Task: estimate the GGA-PBE result for CoZr3Ni2Si3 in P3m1, No. 156 (ε_biax = -2% in the (0001) plane).
Answer: lattice constant a 3.884 Å, lattice constant c 11.39 Å, density 5.958 g/cm³, mean distance to the nearest neighbour 2.447 Å, shortest distance from Si to its first shell of neighbours 2.376 Å and longest distance from Si to its first shell of neighbours 2.896 Å

Task: estimate the GGA-PBEsol result for NaLiAu2 in P4/mmm, No. 123 (at p = 2 GPa) (remark: doubtful).
Answer: lattice constant a 2.864 Å, lattice constant c 7.873 Å and mean distance to the nearest neighbour 2.698 Å

Task: estimate the PBE+U result for Ag4CrFe3O8 in C2/m.
Answer: lattice constant a 12.84 Å, lattice constant b 6.028 Å, lattice constant c 5.318 Å and β of the conventional cell 110.8 °

Q: What does GGA-PBEsol give for Ag2CuSn in Pmn21, No. 31 (at p = 4 GPa)?
A: The lattice constant a is 4.572 Å, the lattice constant b is 4.931 Å, the lattice constant c is 5.755 Å, the density is 10.19 g/cm³, the mean distance to the nearest neighbour is 2.780 Å and the shortest distance from Cu to its first shell of neighbours is 2.797 Å.

Q: What does rVV10 give for cubic PdSe2?
A: The lattice constant a is 6.336 Å, the density is 6.905 g/cm³ and the mean distance to the nearest neighbour is 2.528 Å.
Experiment gives PdSe2 (distorted pyrite-type orthorhombic, Pbca) a density of 6.77 g/cm³.

Task: estimate the r²SCAN result for TiTa2NbO8 in Immm (+3% uniaxial strain along [100]).
Answer: lattice constant a 6.092 Å, lattice constant b 6.733 Å, lattice constant c 6.792 Å, density 7.519 g/cm³, mean distance to the nearest neighbour 2.017 Å and shortest distance from Nb to its first shell of neighbours 2.040 Å

Task: estimate the GGA-PBE result for KCu2NbSe4 in Ama2 (at 1 GPa).
Answer: lattice constant a 7.673 Å, lattice constant b 18.82 Å, lattice constant c 5.677 Å, density 4.658 g/cm³, mean distance to the nearest neighbour 2.551 Å and shortest distance from Cu to its first shell of neighbours 2.436 Å
Experiment gives KCu2NbSe4 (Ama2) a = 7.645, b = 18.791, c = 5.663 Å (diffraction, on the paper's own axes).

Q: What does rev-vdW-DF2 give for WMoS4 in P-6m2 (at 4 GPa)?
A: The lattice constant a is 3.137 Å, the lattice constant c is 11.83 Å, the density is 6.723 g/cm³ and the mean distance to the nearest neighbour is 2.401 Å.